First-principles data

Ga₂PdRh₂ (P4/mbm); r2SCAN; unscreened plasma energy of free electrons 4.70 eV; least unscreened plasma energy over polarisations 4.36 eV; lowest plasmon 13.32 eV; plasmonic quality −ε1/ε2 at 633 nm 0.50; sunlight absorbed by an opaque piece 35 %; daylight through a 10 nm film 29 %
Na₃POSe₃ (Cmc2₁); r2SCAN; mean Bader basin volume (Na) 9.8 Å³; mean Bader basin volume (P) 11.3 Å³; mean Bader basin volume (O) 18.6 Å³; mean Bader basin volume (Se) 40.8 Å³
InGeF3 (Cm); r²SCAN+rVV10; nearest neighbours (Ge–F) 1.87 Å; nearest neighbours (In–F) 2.44 Å
Ca3Pd4Ge2 (C2/m); r2SCAN; volume 20.8 Å³ per atom
Nb₃Ta₂Ti₂ (C2/m); r2SCAN; plasma frequency 5.05 eV; rms Fermi velocity 3.29 ×10⁵ m/s; resistivity times mean free path 6.87 ×10⁻¹⁶ Ω m²; lowest plasma frequency 4.29 eV; highest plasma frequency 6.04 eV; resistivity times mean free path along best axis 4.71 ×10⁻¹⁶ Ω m²
AlTi4S8 (F-43m); r2SCAN; magnetic moment 0.00 μB per atom
YbB₁₂ (ytterbium dodecaboride) (Fm3̄m); r2SCAN; bulk modulus 215 GPa; vs lab value: bulk modulus = 201.5 GPa (single crystal, 0 K, ultrasonic pulse-echo)
YCo2Ga3 (P6/mmm); r2SCAN; largest spin moment within a sphere 1.23 μB
PuCs₂Br₄F₂ (C2/m); r²SCAN+rVV10; magnetic moment 0.44 μB per atom
SnMgLa₂C (P4/mmm); r2SCAN; absorption of a small sphere in water (400 to 700 nm) 14 μm²/μm³; absorption of a small sphere in water (700 to 1350 nm) 5.1 μm²/μm³
Sc4Ru2PtIn (R-3m); r2SCAN; wavelength (dip in reflectance) 460 nm; reflectance (dip in reflectance) 39 %
Cs2NaAu3(CN)6 (P63/mmc); r2SCAN; distance to the next valence band 0.00 eV
Sr₂Cs₃F₇ (I4/mmm); r²SCAN shifted to the HSE06 gap; onset of direct absorption at 1 per μm 8.03 eV; calculated onset above band gap 0.15 eV; onset of direct absorption at 10 per μm 9.27 eV; direct absorption at 589 nm 0.00 per μm; efficiency of an ideal solar cell 0.5 μm thick by direct absorption 0.0 %
C23H28NO3P (P1); r²SCAN+rVV10; bulk modulus 12 GPa
TiTlNa₂Br₆ (P1); r²SCAN+U+rVV10; mean Bader basin volume (Na) 9.6 Å³; mean Bader basin volume (Tl) 32.5 Å³; mean Bader basin volume (Ti) 10.6 Å³; mean Bader basin volume (Br) 39.7 Å³
CuSe₂Br₆ (P1̄); r²SCAN+rVV10; magnetic moment 0.00 μB per atom